Simulation summary

Formula & Space group & Case & observed & Theory & Remark & Result \\
\hline
zinc silicate phase II & - & at 5 GPa & Zn2SiO4 (R-3) at ambient pressure: volume 12.52 Å³/atom (diffraction) & rigid-ion Morse (force field) & - & atomic volume 10.9 Å³ per atom \\
C4H12Br2CuN20 & P4nc & on the lattice of C4H12Cl2CuN20 & - & HISS & - & calculated band gap 4.09 eV \\
Sr4Ga6O12S & I-43m & - & - & r2SCAN & - & calculated band gap 3.04 eV \\
Ir$_{3}$PdGeSi$_{3}$ & R3 & - & - & r2SCAN & - & mean density of states in a window of roughly ±0.2 eV centred on E$_{F}$ 0.300 states/eV per atom \\
MnCoY & Pmma & - & - & PBEsol & - & mean density of states in a window of roughly ±0.2 eV centred on E$_{F}$ 1.152 states/eV per atom; arithmetic mean of the Voigt and Reuss shear moduli 47.76 GPa; isotropic Young's modulus in the Voigt–Reuss–Hill (VRH) scheme 127.5 GPa; polycrystalline Poisson's ratio ν (Hill average) 0.335; aggregate compressional wave velocity V$_{P}$ 5.368 km/s; polycrystalline shear wave velocity 2.676 km/s \\
Heusler AlCu$_{2}$Ti & - & - & - & SCAN & - & mean density of states in a window of roughly ±0.2 eV centred on E$_{F}$ 0.392 states/eV per atom; average band velocity magnitude at E$_{F}$ 5.453 10⁵ m/s \\
In$_{4}$Rh$_{2}$IrBa & R$\bar{3}$m & +3% biaxial strain in the (11-20) plane & - & HSE06 & - & mean density of states in a window of roughly ±0.2 eV centred on E$_{F}$ 0.425 states/eV per atom; strain energy 15.09 meV/atom; mean in-plane stress (negative in compression) 3.351 GPa \\
NiPt$_{2}$CoW$_{2}$ & P4mm & - & - & PBEsol & - & elastic constant C$_{13}$ 209.7 GPa; elastic constant C$_{33}$ 370.7 GPa; elastic constant C$_{44}$ 180.5 GPa; maximum local spin moment 1.812 μ_B; polycrystalline Poisson's ratio ν (Hill average) 0.289; aggregate compressional wave velocity V$_{P}$ 5.120 km/s \\
NiPd$_{2}$CoFe$_{4}$ & I4/mmm & - & - & r2SCAN & - & mean density of states in a window of roughly ±0.2 eV centred on E$_{F}$ 0.834 states/eV per atom; spin polarisation of the electronic states near the Fermi level -68.87 %; arithmetic mean of the Voigt and Reuss shear moduli 56.96 GPa; isotropic Young's modulus in the Voigt–Reuss–Hill (VRH) scheme 154.0 GPa; elastic constant C$_{11}$ 238.3 GPa; elastic constant C$_{12}$ 108.2 GPa \\
Al$_{3}$MnNiPtZr$_{3}$ & P$\bar{6}$ & - & - & PBEsol+DMFT & - & largest paramagnetic-state d-shell local moment at long times 0.466 μ_B; largest instantaneous d-shell moment m$_{inst}$ 2.004 μ_B; m*/m$_{band}$ 1.188 \\
Fe$_{4}$ReV & F$\bar{4}$3m & - & - & vdW-DF2 & - & mean density of states in a window of roughly ±0.2 eV centred on E$_{F}$ 1.657 states/eV per atom; spin polarisation of the electronic states near the Fermi level 5.81 %; maximum local spin moment 1.296 μ_B \\
GaMn$_{2}$Ta & P4/mmm & +3.6% biaxial strain in the (001) plane, other dimensions held & - & vdW-DF-cx & - & calculated band gap 0.00 eV \\
GeMn2F6 & P-31m & - & - & MACE-MPA-0 (machine-learned potential) & without LO-TO splitting & ω$_{max}$(Γ) 356 1/cm \\
NiFe$_{3}$ & P2/m & - & - & PET-OMat-S (machine-learned potential) & - & atomic volume 11.5 Å³ per atom \\
WV$_{2}$CrN$_{4}$ & P3m1 & P3m1 order with 14% unlike pairs & - & MS0 & doubtful: it includes the strain energy of another functional's geometry & E − E(P$\bar{6}$m2 order, 18% unlike pairs) 4.256 meV/atom \\
NbPtAl & P-62m & - & - & PET-OMAD-S (machine-learned potential) & - & elastic constant C$_{44}$ 94.57 GPa; polycrystalline Poisson's ratio ν (Hill average) 0.341; aggregate compressional wave velocity V$_{P}$ 4.978 km/s; polycrystalline shear wave velocity 2.443 km/s; Debye temperature from elastic constants 326.3 K \\
Y2GaAl4Si & Amm2 & +1.5% biaxial strain in the (001) plane & - & r2SCAN & - & atomic volume 19.3 Å³ per atom \\
BiBaAsO$_{6}$ & P312 & - & - & DD-r²SCANH & - & calculated band gap 4.04 eV \\
V$_{5}$S$_{2}$Se$_{4}$Te$_{4}$ & P3m1 & - & - & rev-vdW-DF2 & - & total magnetic moment per atom 0.26 μ_B/atom \\
C$_{20}$H$_{18}$F$_{2}$N$_{2}$O$_{4}$ & P$\bar{1}$ & at 1 GPa & - & r²SCAN+D3(BJ) & doubtful: the cell isn't fully relaxed; without LO-TO splitting & ω$_{max}$(Γ) 3268 1/cm \\
Ni$_{2}$CeP$_{2}$ & I4/mmm & - & - & PBEsol & doubtful: the average over energy may be far from the value at the Fermi level itself, and can even change the other way & mean density of states in a window of roughly ±0.2 eV centred on E$_{F}$ 1.042 states/eV per atom \\
ZrTeS$_{2}$ & Pm & - & - & r2SCAN & - & mean density of states in a window of roughly ±0.2 eV centred on E$_{F}$ 0.036 states/eV per atom \\
Rh$_{5}$NiMo$_{4}$Mg$_{2}$ & I4/mmm & -1% biaxial strain in the (001) plane & - & GAM & - & mean density of states in a window of roughly ±0.4 eV centred on E$_{F}$ 0.704 states/eV per atom \\
copper(II) chromate (CuCrO$_{4}$) & Cmcm & +0.8% uniaxial strain along [100] & - & r2SCAN & doubtful: this method may have relaxed the cell to another structure than the given one & atomic volume 11.6 Å³ per atom \\
Bi$_{2}$Mn$_{6}$P & P$\bar{6}$2m & spins alternating (0001) planes & - & r2SCAN & - & total magnetic moment per atom 0.28 μ_B/atom \\
NiAs-type titanium monotelluride & - & - & volume 20.34 Å³/atom (diffraction) & PET-OMAD-S (machine-learned potential) & - & atomic volume 20.5 Å³ per atom \\
Co3Ga2In2 & R-3m & +1.5% biaxial strain in the (10-10) plane, other dimensions held & - & PBEsol & - & calculated band gap 0.00 eV \\
wurtzite zinc telluride & - & -2% uniaxial strain along [11-20] & unstrained ZnTe (P63mc): volume 27.59 Å³/atom (diffraction) & LDA & - & atomic volume 27.6 Å³ per atom \\
CsSbN$_{2}$ & Fd$\bar{3}$m & - & - & PBEsol & - & enthalpy of formation 0.34 eV/atom \\
SnSi$_{8}$C & R3m & at 9 GPa & - & r2SCAN & - & mean density of states in a window of roughly ±0.2 eV centred on E$_{F}$ 0.143 states/eV per atom \\
sodium hydroxide (NaOH) & R3m & - & - & HSE03 & - & calculated band gap 5.02 eV \\
Au$_{3}$TeSe$_{3}$Br & R3m & on the lattice of Ag3TeSe3Br & - & r²SCAN+D3(BJ) & doubtful: the cell's symmetry or starting geometry may have kept it from a lower structure & mean density of states in a window of roughly ±0.2 eV centred on E$_{F}$ 0.076 states/eV per atom \\